Calculated properties

Crystal  Symmetry  Case  Theory  Volume [Å^3/atom]  experiment
Ag3Cu3In2  Pm  -  DFT-PBEsol  15.9  -
nickel aluminum arsenide (Ni2AlAs)  Pmc2_1  (100) plane strained biaxially by +2%  DFT-PBEsol  13.2  -
ordered LiCl0.5Br0.5  Amm2  -  AM05  20.7  -
Fe9Co5Ni2 intermetallic  P4/mmm  -1.2% uniaxial strain parallel to [100]  PET-OMat-S (machine-learned potential)  11.5  -
scandium copper fluoride (ScCuF4)  R-3m  -  SevenNet-0 (machine-learned potential)  12.5  -
As1 Au1 Cl6 Cs2  P4/mmm  -  DFT-PBEsol  27.6  -
B1 scandium nitride  -  -  DFT-PBEsol  11.1  volume = 11.39 Å³/atom (diffraction)
tantalum niobium carbide (TaNb2C3)  C2/m  -  PET-OMat-S (machine-learned potential)  11.3  -
Al1 B2 Ga3 N6  Cm  at a pressure of 8 GPa  PET-OMAD-S (machine-learned potential)  9.0  -
GeHf3O8  P3  -  RPBE  27.8  -
rocksalt lanthanum nitride  Fm-3m  -  DFT-PBE  18.7  volume = 18.62 Å³/atom (diffraction)
Al1 Ga3 In4 N7 P1  Pm  -  DFT-PBE  14.6  -
TbSm2Ni12Zn3  P6/mmm  -  DFT-PBE  14.3  -
potassium gold arsenide (K2AuAs)  Cmcm  (001) plane strained biaxially by -1%  PET-MAD-S 1.6 (machine-learned potential)  29.2  -
wurtzite zinc sulfide  -  wurtzite-type initial configuration  DFT (LDA)  18.7  volume = 19.81 Å³/atom (diffraction)
ordered Mg0.5Hg0.5Se  P6_3mc  -  DFT-PBE  28.8  -